{"formula": "Pb2SeS", "sg": "C2/m, #12", "xc": "DFT-r2SCAN", "volume [Å³/atom]": 28.0}
{"formula": "Ta3NbAsBi3", "sg": "Cm, #8", "xc": "MS1", "remark": "doubtful: it includes the strain energy of another functional's geometry", "ΔE_f [eV atom⁻¹]": 0.20}
{"formula": "Eu4SeTe3", "sg": "R-3m, #166", "xc": "PBEsol+U", "net magnetization [Bohr magnetons per atom]": 3.50}
{"formula": "Ga3B4P7", "sg": "I-4m2, #119", "case": "(100) in-plane biaxial strain of -3%", "xc": "MACE-MPA-0 (machine-learned potential)", "volume [Å³/atom]": 14.4}
{"formula": "Ge4S2SeTe", "sg": "C2/m", "xc": "DFT-r2SCAN", "average nearest-neighbor distance at the 6-coordinate Ge site [Å]": 2.804}
{"formula": "AuNi3", "sg": "Pm-3m", "xc": "DFT-r2SCAN", "net magnetization [Bohr magnetons per atom]": 0.52, "observed": "Ni0.75Au0.25 (alloy, Fm-3m): saturation moment per atom = 0.32 μB (quenched solid solution, from saturation magnetisation extrapolated to 0 K)"}
{"formula": "BiSb3S6", "sg": "Cm, #8", "xc": "HSE06+D3(BJ)", "calculated E_g^dir [eV]": 1.100}
{"formula": "HfS3", "sg": "P21/m", "case": "+4.5% uniaxial strain along [010]", "xc": "rVV10", "strain energy [meV atom⁻¹]": 17.06, "uniaxial stress σ (positive in tension) [GPa]": 5.650}
{"formula": "FrBrCl", "sg": "C2/m", "xc": "DFT-PBEsol", "lowest ω_opt(Γ) (< 0 if imaginary) [cm⁻¹]": 17.35, "mean electronic dielectric constant ε_∞": 3.377, "long-wavelength index of refraction (isotropic average)": 1.838}
{"formula": "CrNa3H6", "sg": "R-3, #148", "xc": "DFT (LDA)", "maximum local spin moment [μB]": 2.646}
{"formula": "PdTaS2", "sg": "P-6m2, #187", "case": "at the lattice parameters of VPdS2", "xc": "DFT-HSE06", "N(E) within ~0.2 eV of E_F [states/eV per atom]": 0.281, "average band velocity magnitude at E_F [10⁵ m/s]": 5.688}
{"formula": "GaNaSbH", "sg": "P3m1, #156", "xc": "DD-RSH-CAM", "calculated E_g^dir [eV]": 1.840}
{"formula": "Al2SiS", "sg": "I-42d, #122", "case": "[100] axis strained uniaxially by +2%", "xc": "DFT-PBEsol", "volume [Å³/atom]": 21.7}
{"formula": "KNaH2", "sg": "R3m, #160", "xc": "DFT-PBEsol", "lowest ω_opt(Γ) (< 0 if imaginary) [cm⁻¹]": 72.40, "mean electronic dielectric constant ε_∞": 3.087, "long-wavelength index of refraction (isotropic average)": 1.757, "birefringence Δn (n_e − n_o)": -0.017}
{"formula": "B5N4P", "sg": "Imm2, #44", "xc": "PET-OMAD-S (machine-learned potential)", "ΔE_f [eV atom⁻¹]": -0.87}
{"formula": "ZnAlPS", "sg": "R3m", "xc": "DFT-PBEsol", "elastic modulus C13 [GPa]": 45.94, "elastic modulus C33 [GPa]": 156.3, "elastic modulus C44 [GPa]": 35.76, "isotropic Poisson ratio (VRH)": 0.287, "polycrystalline longitudinal sound velocity [km s⁻¹]": 6.455, "transverse acoustic velocity v_T in polycrystalline form [km s⁻¹]": 3.528}
{"formula": "Hf2Nb2N3", "sg": "Imm2", "case": "on the lattice of Hf2W2N3", "xc": "DFT-HSE06", "calculated VBM–CBM gap [eV]": 0.00}
{"formula": "zinc-blende cadmium telluride", "sg": "F-43m, #216", "case": "[110] axis strained uniaxially by +1.6%", "xc": "DFT (LDA)", "remark": "without LO-TO splitting", "top zone-centre optical mode [cm⁻¹]": 150, "observed": "unstrained CdTe (F-43m): highest zone-centre phonon = 141 cm⁻¹ (Raman scattering)"}
{"formula": "Rb4HClBr2", "sg": "P2/m, #10", "xc": "DFT (LDA)", "remark": "doubtful: it includes the strain energy of another functional's geometry", "ΔE_f [eV atom⁻¹]": -1.55}
{"formula": "ZnCuIrSr", "sg": "R3m, #160", "case": "-1.5% [1-100] uniaxial strain, lateral dimensions fixed", "xc": "PET-MAD-S 1.6 (machine-learned potential)", "remark": "without LO-TO splitting", "top zone-centre optical mode [cm⁻¹]": 250}
{"formula": "AlInGe2", "sg": "P4/mmm, #123", "xc": "PET-OMAD-S (machine-learned potential)", "remark": "doubtful: it relaxed to a cell whose proportions differ from the given one's by over 8%; without LO-TO splitting", "top zone-centre optical mode [cm⁻¹]": 220}
{"formula": "Zr4SiGe", "sg": "Imma", "xc": "DFT-r2SCAN", "volume [Å³/atom]": 19.9}
{"formula": "NbLa2LiO6", "sg": "R3, #146", "xc": "MACE-MPA-0 (machine-learned potential)", "elastic modulus C44 [GPa]": 38.42, "isotropic Poisson ratio (VRH)": 0.215, "polycrystalline longitudinal sound velocity [km s⁻¹]": 4.362, "transverse acoustic velocity v_T in polycrystalline form [km s⁻¹]": 2.629, "Debye temperature derived from elastic moduli [K]": 365.4}
{"formula": "Cu5W", "sg": "R32, #155", "case": "at the lattice parameters of WPt5", "xc": "DFT-PBEsol", "spin polarization ratio near the Fermi energy [%]": 25.04, "maximum local spin moment [μB]": 0.693}